* Mn5Co3 [Im-3m]: r²SCAN mean E<sub>vac</sub> for a set of vacancies 2.01 eV
* Cs3HTe2 [P21/c], (010) surface: r2SCAN+rVV10 ionisation energy 3.5 eV
* CaAg<sub>5</sub>Al<sub>7</sub> [Imm2]: r²SCAN mean atomic volume 18 Å³ per atom
* zircon-type scandium orthovanadate [I4<sub>1</sub>/amd]: r2SCAN+U bulk elastic modulus 165 GPa [lab value: bulk modulus 178 GPa (zircon, 300 K, high-pressure powder XRD)]
* Ca<sub>2</sub>CdAs<sub>2</sub> [Cmc2<sub>1</sub>], (130) surface: r2SCAN+rVV10 ionisation energy 3.6 eV
* tetragonal palladium monosulfide: evGW0 computed energy gap 0.7 eV [lab value: band gap 1.6 eV (approximate, n-type)]
* ScTa<sub>3</sub>N<sub>6</sub> [P2<sub>1</sub>/m]: r²SCAN theoretical density 10.22 g/cm^3, energy relative to competing phases 112 meV atom⁻¹, cohesive energy E<sub>c</sub> 7.01 eV per atom
* Ag2ZnGeTe3S [Cm], (11-1) surface: HSE06, as a correction to r2SCAN+rVV10 ionization energy I from DFT-HSE06 5.27 eV, HSE06 electron affinity 4.67 eV
* CsBi<sub>5</sub>S<sub>8</sub> [C2/m], (20-1) surface: r²SCAN ionisation energy 4.6 eV
* CdGa<sub>4</sub>Bi<sub>4</sub>S [R3m]: r2SCAN+rVV10 rigidity modulus 23 GPa, Young's modulus (Y) 60 GPa
* chalcopyrite lithium indium ditelluride, (110) surface: RPBE RPBE adsorption energy of O 1.16 eV, ΔE_CO* (RPBE) -0.20 eV, E<sub>ads</sub>(O) − E<sub>ads</sub>(CO) (RPBE) 1.36 eV
* Cs2HgF [C2/m]: r2SCAN+rVV10 magnetic moment per atom 0.0 μB per atom
* MnCoAl<sub>5</sub> [P4/mmm], V<sub>Mn</sub> (q = 0) center, Mn-rich: r²SCAN formation energy 0.9 eV
* Mg<sub>2</sub>NF [I4<sub>1</sub>/amd]: HSE computed energy gap 3.6 eV
* NaGe<sub>2</sub>VO<sub>6</sub> [C2/c], (110) surface: r2SCAN+U energy change upon H<sub>2</sub>O adsorption on a metal or metalloid ion -1.11 eV, energy change upon NH<sub>3</sub> adsorption on a metal or metalloid ion -1.17 eV, adsorption energy difference (H<sub>2</sub>O minus NH<sub>3</sub>) at a metal or metalloid cation site 0.05 eV
* La<sub>3</sub>SiCl<sub>3</sub> [I4<sub>1</sub>32]: r²SCAN mean atomic volume 31 Å³ per atom
* SnGe<sub>4</sub>Te<sub>4</sub>Se [R3m], As<sub>Te</sub> center: the study of a defect (r2SCAN, against HSE06's band edges) mid-gap defect formation energy in the most favourable chemical-potential limit 0.18 eV
* NaSc3Te4 [I4/mmm]: r2SCAN+rVV10 bulk elastic modulus 58 GPa
* Zn<sub>16</sub>Si<sub>17</sub>Sb<sub>31</sub> [C2], no spin: HSEsol heat of formation 0.0 eV per atom
* Mg<sub>6</sub>Ni [P-1], (01-3) surface, no spin: r²SCAN WF 3.9 eV
* Cs<sub>2</sub>Sn<sub>2</sub>O<sub>3</sub> [Pnma]: r²SCAN computed energy gap 2.9 eV
* Nb<sub>3</sub>Ni<sub>3</sub>Ga<sub>2</sub> [Cmcm], (110) surface, no spin: r²SCAN WF 3.8 eV
* WAl<sub>12</sub> [Im-3]: revTPSS mean atomic volume 16 Å³ per atom
* potassium metaplumbate (K<sub>2</sub>PbO<sub>3</sub>) [P6<sub>3</sub>/mcm], (11-20) surface: r²SCAN (remark: with the H2O split) energy change upon H<sub>2</sub>O adsorption on a metal or metalloid ion -1.72 eV
* double perovskite Ba<sub>2</sub>ScSbO<sub>6</sub>: r2SCAN+rVV10 heat of formation -3.0 eV per atom
* CaMg<sub>4</sub>Zn [P6<sub>3</sub>/mmc]: r²SCAN mean E<sub>vac</sub> for a set of vacancies 0.98 eV
* Zr<sub>2</sub>Be<sub>17</sub> [R-3m], (12-32) surface: r2SCAN+rVV10 surface energy γ 2.9 J m⁻²
* orthorhombic perovskite samarium scandium oxide: r²SCAN theoretical density 6.37 g/cm^3, energy relative to competing phases -24 meV atom⁻¹
* Ba<sub>3</sub>W<sub>2</sub>O<sub>9</sub> [R-3c], (01-12) surface: the study of adsorption in HSE06 (starting from r2SCAN's structures) OH adsorption energy (HSE06) 2.16 eV
* Mg3HfRh4 [P4/mmm], (001) surface: r²SCAN surface energy γ 1.8 J m⁻²
* SiAs4Se8 [P-1]: r2SCAN+rVV10 mean atomic volume 28 Å³ per atom
* DyIn₄Pt₄ (10-12) surface [#194]: r²SCAN WF 3.8 eV